Calculated properties

Sn<sub>2</sub>Ge<sub>8</sub>SeS<sub>5</sub>Te<sub>4</sub> in Amm2; r²SCAN; average nearest-neighbor distance for sulfur atoms 2.408 angstrom
Pd<sub>3</sub>Tl<sub>2</sub>Se<sub>2</sub> in R-3m; MS-B86bl; DOS near E<sub>F</sub> (about ±0.4 eV) 0.518 states/eV per atom
CdZn2STe2 in P3m1, (11-20) surface, 4.2 Å film; mBEEF; theoretical electronic band gap 2.66 eV
PbZnSeTe in P3m1; LDA (remark: doubtful: it includes the strain energy of another functional's geometry); formation energy per atom -0.23 eV per atom
TaNb2WS8 in R3m, Se substituting for S (site 5 of 8), 1 in 24; HSE06+D3(BJ) (remark: doubtful: the cell isn't fully relaxed); DOS near E<sub>F</sub> (about ±0.4 eV) 0.429 states/eV per atom
Sc2RuZn4 in P4/nmm, (100) surface, 16.7 Å film; r²SCAN; DOS near E<sub>F</sub> (about ±0.2 eV) 0.244 states/eV per atom
Y<sub>2</sub>RuIn<sub>3</sub> in P6<sub>3</sub>/mmc, neutral Ru self-interstitial, supercell of 36 atoms; SG4; DOS near E<sub>F</sub> (about ±0.4 eV) 0.603 states/eV per atom
Zr<sub>3</sub>SiO in Cmcm, (100) surface, film 5.2 angstroms in thickness; r2SCAN+SOC; DOS near E<sub>F</sub> (about ±0.2 eV) 0.560 states/eV per atom
HfSeTe in Cm, neutral Hf on the Te site (site 3 of 3), 27-atom supercell, referenced to the pure elements; rVV10; formation enthalpy 3.17 eV
Sc<sub>2</sub>RuCo in Fm-3m, Al on the Co site, 1 out of 8; LDA; DOS near E<sub>F</sub> (about ±0.4 eV) 0.598 states/eV per atom
BaAu3Ge in C2/m, Ni substituting for Au (4-fold site), 1 in 18; r2SCAN+rVV10; energy of substitution 0.56 eV
SrV<sub>2</sub>O<sub>6</sub> in C2/m; AK13 (remark: doubtful); effective mass of electrons 2.12 m₀
I in Cmcm; HSE06+D3(BJ); theoretical largest gap near E<sub>F</sub> 2.029 eV; theoretical HOMO-LUMO gap 2.029 eV; vs expt.: I (Cmce): band gap 1.3 eV
SrTa2O6 in P4/mmm, Hf substituting for Ta, 1 in 8; GGA-PBEsol; energy of substitution 0.83 eV
Rb<sub>2</sub>PdCl<sub>3</sub>I in Amm2, (110) surface, film 8.2 angstroms in thickness; GGA-PBEsol; E<sub>vac</sub> − E<sub>VBM</sub> 5.18 eV
LaZnIn in P6<sub>3</sub>mc, Ag on the In site, 1 out of 8; optB88-vdW; DOS near E<sub>F</sub> (about ±0.4 eV) 0.568 states/eV per atom